Calculated properties

formula  symmetry  functional  remark  result  expt.
In2MgSc5  P4/mmm  DFT (r2SCAN)  -  shear modulus μ 37 GPa; modulus of elasticity in tension 92 GPa  -
TiHf7O16  P1  r²SCANh  -  volume per atom 10.9 Å³ per atom  -
LaCoSi3  I4mm  DFT (r2SCAN)  -  minimum over directions of the r2SCAN phonon-limited resistivity ρ at room temperature 26.04 μΩ-cm  -
calcite-type ScBO3  -  DFT (r2SCAN)  without LO-TO splitting  maximum zone-center phonon frequency (no LO-TO splitting) 1235 cm⁻¹  -
ScGaO3  Pnma  DFT (r2SCAN)  -  formation energy -2.92 eV atom⁻¹  -
La4O4Se3  Amm2  DFT (r2SCAN)  -  volume per atom 21.2 Å³ per atom  volume = 21.19 Å³/atom (diffraction)
AlNb4C3 MAX phase  -  r²SCAN, from the optical spectrum  -  Drude plasma frequency 3.06 eV  -
corundum-type In2O3  R-3c  r²SCANh  -  volume per atom 12.6 Å³ per atom  volume = 12.61 Å³/atom (diffraction)
Al2MgTe4  I-4  DFT (r2SCAN)  -  shear modulus μ 17 GPa; modulus of elasticity in tension 42 GPa  -
Hf3O3N2  Cmcm  DFT (r2SCAN)  -  net spin moment 0.00 μB per atom  -
chalcopyrite GaLiTe2  I-42d  strained cells' levels (r²SCAN, without spin-orbit coupling)  -  electron deformation potential 1.1 eV  -
La4Ge2Bi  I-42d  DFT (r2SCAN)  -  volume per atom 31.3 Å³ per atom  -